First-principles data

TaWGe2Si2 in Amm2
functional: DFT (PBE)
mean density of states in a window of roughly ±0.2 eV centred on EF: 0.256 states/eV per atom

Mg2Na4Se3S in Fmm2, no. 42
functional: PBEsol+D3(BJ)
average volume per atom: 26 Å³ per atom

In4NPAs2 in P1, no. 1, neutral missing N atom, 32-atom host supercell, chemical potentials taken from the elemental phases
functional: DFT (PBE)
ΔEf: 0.1 eV

BiIn in P4/nmm, no. 129, (001) surface, film thickness 9.7 Å
functional: DFT (PBEsol)
remark: doubtful
mean density of states in a window of roughly ±0.2 eV centred on EF: 0.331 states/eV per atom

Ga2TeSe in P-3m1, no. 164, sheet, 2 ML
functional: PBE0@PBE
calculated direct band gap: 2.398 eV
experimental value: GaTe0.5Se0.5 (alloy, monoclinic, C2/m): band gap 1.8 eV (nanostructure, photoluminescence)

monoclinic AlGaO3 in C2/m, no. 12, (100) surface, film thickness 5.8 Å
functional: DFT (PBEsol)
ionization energy: 6.9 eV

PtFe3, (111) film, roughly 11 Å in thickness, outermost Fe sites occupied by Ru
functional: DFT-LDA
net spin moment: 0.9 μB/atom

CoRuSi2 in P21, no. 4, (100) surface, film thickness 13.8 Å
functional: r2SCAN meta-GGA
mean density of states in a window of roughly ±0.2 eV centred on EF: 0.336 states/eV per atom
spin polarisation near the Fermi level: 7.66 %
largest atomic spin magnetic moment: 0.988 Bohr magnetons

AlGa5As6 in P3m1, no. 156, neutral antisite As on the Ga sublattice (site 4 of 5), 36-atom simulation cell
functional: DFT (PBEsol)
mean outward relaxation of the nearest neighbours around the defect: 0.118 Å
largest displacement of a host atom: 0.135 Å

Bi2P2S3 in C2/m, no. 12
functional: r2SCAN meta-GGA
remark: doubtful: the cells may differ in a second way, such as a distortion that only some of them made, so their differences needn't come from the stated change
mean density of states in a window of roughly ±0.4 eV centred on EF: 0.265 states/eV per atom

CdMg2ZnTe4 in Pm
functional: rev-vdW-DF2
direction-averaged hole mass mh (harmonic mean): 0.358 m_e

W2Cr5 in C2/m, (110) surface, 12.0 Å film
functional: DFT (PBE)
remark: doubtful
mean density of states in a window of roughly ±0.2 eV centred on EF: 0.909 states/eV per atom

BiIn7 in P-6m2, no. 187
functional: MACE-MPA-0 (machine-learned potential)
c44: 1.43 GPa
Hill-averaged Poisson ratio: 0.468

zinc-blende ZnSe in F-43m
functional: MACE-MPA-0 (machine-learned potential)
average volume per atom: 24 Å³ per atom
experimental value: volume 22.76 Å³/atom (diffraction)

Au3Pt3Mo2 in P4mm, no. 99
functional: DFT (PBEsol)
calculated energy gap: 0.0 eV

hexagonal Lu2O3, Sc substituting for Lu, 1-in-12 doping, with -1.5% equibiaxial strain parallel to (0001)
functional: PET-OMat-S (machine-learned potential)
substitutional energy: 0.5 eV

InCu2La in Fm-3m, no. 225, Pd substituting for Cu, 1 out of 16
functional: DFT (PBE)
mean density of states in a window of roughly ±0.4 eV centred on EF: 0.446 states/eV per atom

MoW2Si6 in I4/mmm, no. 139, (110) surface, film thickness 4.5 Å
functional: r2SCAN meta-GGA
workfunction: 4.4 eV

Ge3Sn2Si3 in Cm, no. 8
functional: DFT (PBE)
E_form: 0.2 eV per atom

CaCd2C3N6 in C2/m
functional: DFT (PBEsol)
average volume per atom: 13 Å³ per atom

Pt3Ge2 in Cmcm, no. 63, Bi substituting for Ge (7-fold site), 12.5% Bi doping
functional: DFT (PBEsol)
lattice parameter a: 3.464 Å
b lattice parameter: 12.42 Å
unit-cell edge length c: 7.663 Å
⟨dNN⟩ (dopant site, 7-fold coordination): 2.756 Å
volume change per atom: 3.095 %

wurtzite InP in P63mc, (11-20) surface, 8.4 Å film
functional: r2SCAN meta-GGA
calculated energy gap: 1.9 eV
experimental value: InP (P63mc): band gap 1.42 eV (nanostructure, 300 K, photoluminescence)

ThGeSe in I4/mmm, no. 139, neutral antisite Ge on the Se sublattice, 30-atom simulation cell
functional: DFT (PBEsol)
remark: doubtful
mean density of states in a window of roughly ±0.4 eV centred on EF: 0.301 states/eV per atom

Al2GaAs3 in P3m1, no. 156
functional: DFT (PBEsol)
average volume per atom: 23 Å³ per atom